Simulation summary

LDA run on tetragonal YOCl (P4/nmm), (100) surface, 5.8 Å film finished: IP = 6.27 eV
LDA run on orthorhombic Al7As5P2 (#44) finished: calculated maximum gap around the Fermi energy = 1.276 eV, calculated energy separation between the highest filled and lowest empty states = 1.276 eV
r²SCAN run on hexagonal B4ScY (#191), V_Y^0 center, 24-atom cell finished: N(E) within ~0.4 eV of EF = 0.242 states/eV per atom
r2SCAN+SOC run on orthorhombic Cd2S2Se3Zn3 (#44) finished: harmonic mean of the directional hole effective masses = 0.327 m0
HSE06 run on anatase titanium dioxide (#141), Pd_Ti center, 1 in 10 finished: calculated maximum gap around the Fermi energy = 3.316 eV, calculated energy separation between the highest filled and lowest empty states = 3.316 eV; vs measured: undoped TiO2 (anatase, I41/amd): band gap 3.2 eV
HSE06@PBE run on InGaP2 (P3m1), (11-20) surface, 8.0 Å film finished: EA = 3.46 eV
PBEsol+DMFT run on monoclinic AlCo2MnSc2 (#12) finished: calculated E_gap = 0.00 eV
PBEsol run on (110)-oriented tetragonal Pd4RuTi3 surface (#123), 11.2 Å film finished: vacuum work function = 4.51 eV